Computed values

DFT-PBEsol run on Cd2La2CuAgP4 (Cm) finished: Debye temperature derived from elastic moduli = 285.9 K
DFT-PBEsol run on SrAl2C2 (P-3m1) finished: Debye temperature derived from elastic moduli = 702.7 K
MACE-MPA-0 (machine-learned potential) run on HfMnCu3Zn (R3m) (remark: not the ground state) finished: Debye temperature derived from elastic moduli = 314.4 K
DFT-PBEsol run on PdSn2 (Fm-3m) finished: Debye temperature derived from elastic moduli = 194.7 K; vs measured: PdSn2 (tetragonal, I41/acd): Debye temperature 172.2 K (calorimetric, low-temperature heat capacity)
DFT-PBEsol run on LiCdPSe4 (I-4) finished: Debye temperature derived from elastic moduli = 155.4 K
DFT-PBEsol run on CaInSe2 (P4/mmm) finished: Debye temperature derived from elastic moduli = 230.8 K
DFT-PBEsol run on YCu2Al (R-3m) finished: Debye temperature derived from elastic moduli = 333.4 K
DFT-PBEsol run on Rb5BrI4 (I4/mmm) finished: Debye temperature derived from elastic moduli = 114.2 K
DFT-PBEsol run on RuRh2Pd (P4/mmm) finished: Debye temperature derived from elastic moduli = 478.7 K
DFT-PBEsol run on Ag2GaAlO4 (Pnnm) finished: Debye temperature derived from elastic moduli = 426.4 K
PET-OMAD-S (machine-learned potential) run on CsScTe2 (C2/c) finished: Debye temperature derived from elastic moduli = 104.3 K
DFT-PBEsol run on MgPtPdSi (F-43m) finished: Debye temperature derived from elastic moduli = 221.8 K